1. cubic NiRhCuAl (F-43m, #216): DFT-PBE (remark: doubtful) DOS near EF (about ±0.2 eV) 0.719 states/eV per atom
2. tetragonal Zr3Ti3In2C2 (P-4m2, #115), +2.25% biaxial strain in the (001) plane, other dimensions held: DFT-r2SCAN DOS near EF (about ±0.2 eV) 0.672 states/eV per atom
3. tetragonal Ru2HgSi (P4/mmm, #123): DFT-PBEsol DOS near EF (about ±0.2 eV) 1.077 states/eV per atom, mean Fermi speed 3.144 10⁵ m/s
4. tetragonal ScCu2 (I4/mmm, #139): DFT-PBEsol DOS near EF (about ±0.2 eV) 0.389 states/eV per atom, mean Fermi speed 5.001 10⁵ m/s, melting temperature 1096 K [experiment: melting point = 1263 K]
5. RuNi (P4/mmm), +3% uniaxial strain along [100]: BLYP DOS near EF (about ±0.2 eV) 1.316 states/eV per atom, mean Fermi speed 3.930 10⁵ m/s
6. trigonal Ge2InSbTe5 (P3m1, #156), +1.6% uniaxial strain along [1-100], other dimensions held: rVV10 DOS near EF (about ±0.2 eV) 0.340 states/eV per atom, strain energy 1.463 meV atom⁻¹, σ_uniaxial (tensile > 0) 0.923 GPa
7. AgCuGa (R3m): DFT (LDA) (remark: doubtful) DOS near EF (about ±0.2 eV) 0.304 states/eV per atom
8. tetragonal FeIr3Ni3Ge (P4mm, #99): DFT-PBEsol (remark: not the ground state) DOS near EF (about ±0.2 eV) 1.034 states/eV per atom, near-EF spin polarization 1.16 %, largest single-site spin moment (m_max) 2.515 μB